NaCl-type barium monotelluride by r2SCAN+D4 -> volume 44 Å³ per atom; vs lab value: volume 42.62 Å³/atom (diffraction)
filled skutterudite CeFe4P12 [Im-3] by r2SCAN, at 300 K with vibrations -> volume 14 Å³ per atom
Ba2RbP5O15 [Pc, No. 7] by PBE0 -> calculated band gap 7.9 eV
MoOCl2 (molybdenum oxide dichloride) [C2/m, No. 12] by DFT-LDA -> lattice constant a 12.416 Å, lattice constant b 3.731 Å, lattice constant c 6.414 Å, cell angle β 105.83 degrees; vs lab value: a = 12.721, b = 3.755, c = 6.524 Å (monoclinic NbOCl2-type layered, on the paper's own axes)
ErCl3 [C2/m] by PBE0 -> lattice constant a 6.874 Å, lattice constant b 11.906 Å, lattice constant c 7.269 Å, cell angle β 107.82 degrees
tetragonal Pb2CsBr5, at the r2SCAN+rVV10 geometry by r2SCAN+rVV10 with independent particles and HSE06's gap, where absorption reaches 1 per μm (remark: by direct transitions alone, 0.32 eV above the indirect gap) -> calculated optical gap 4.19 eV; vs lab value: optical gap 3.4 eV (tetragonal layered, single crystal, UV-vis absorption)
zircon-type yttrium orthoarsenate by r2SCANh -> volume 13 Å³ per atom; vs lab value: volume 12.40 Å³/atom (diffraction)
B2 RuHf by DFT (PBEsol) -> lattice constant a 3.206 Å; vs lab value: a = 3.233 Å (diffraction)
cesium cerium cadmium selenide CsCeCdSe3 [Cmcm, No. 63] by vdW-DF-cx -> magnetic moment 0.2 μB per atom
rubidium copper zirconium sulfide RbCuZrS3 [Cmcm, No. 63] by HSE06+D3 -> formation energy -1.5 eV per atom
LiSrAlF6 (lithium strontium hexafluoroaluminate) [P-31c, No. 163] by r2SCAN0 -> formation energy -4.0 eV per atom
AuTeI [P21/c, No. 14], at the r2SCAN+rVV10 geometry by HISS -> calculated least direct gap 1.60 eV; vs lab value: optical gap 0.9 eV (approximate value, spectral reflectance)
AlB2-type YB2 [P6/mmm] by r2SCAN0 -> lattice constant a 3.294 Å, lattice constant c 3.851 Å; vs lab value: a = 3.29, c = 3.835 Å (AlB2 type)
sursassite Mn2Al3Si3O14H3 by MS2 -> volume 9 Å³ per atom; vs lab value: volume 9.33 Å³/atom (diffraction)
Ni2TiIn [Fm-3m] by B3LYP -> volume 14 Å³ per atom
cubic barium zirconium oxide [Pm-3m, No. 221] by DFT (r2SCAN) -> lattice constant a 4.205 Å; vs lab value: a = 4.19 Å
rock-salt SrO [Fm-3m] by LAK -> bulk modulus 94 GPa; vs lab value: bulk modulus 91.2 GPa
copper niobium oxide CuNb3O8 [P21/c, No. 14], at the r²SCAN equilibrium geometry by DD-RSH-CAM with spin-orbit coupling -> calculated least direct gap 2.60 eV; vs lab value: smallest direct gap 1.45 eV (powder, optical absorption edge)
orthorhombic ZnSb [Pbca] by r2SCAN+D3 -> formation energy -0.1 eV per atom; vs lab value: formation enthalpy -14 kJ/mol, or -0.07 eV/atom (orthorhombic Pbca)
BaMn2P2 [I4/mmm] by rev-vdW-DF2 -> longitudinal speed of sound 5.29 km/s, transverse speed of sound 2.98 km/s, Debye temperature 371 K; vs lab value: Debye temperature 348 K (ThCr2Si2-type tetragonal, single crystal, calorimetric, low-temperature heat capacity)
Ni2Si [Pnma] by vdW-DF3-opt2 -> volume 11 Å³ per atom; vs lab value: volume 10.92 Å³/atom (diffraction)
GdPt intermetallic [Pnma, No. 62] by DFT (r2SCAN) -> volume 23 Å³ per atom; vs lab value: volume 22.25 Å³/atom (diffraction)
CsCl-type FeTi by r2SCAN0 -> volume 15 Å³ per atom; vs lab value: volume 13.18 Å³/atom (diffraction)
corundum-type dititanium trioxide [R-3c, No. 167] by AM05 -> elastic constant C33 330 GPa, elastic constant C44 96.7 GPa, elastic constant C66 87.5 GPa